First-principles data

[DFT-r2SCAN] nepheline (AlNaSiO4): volume per atom = 12.6 Å^3/atom; vs expt.: volume 13.09 Å³/atom (diffraction)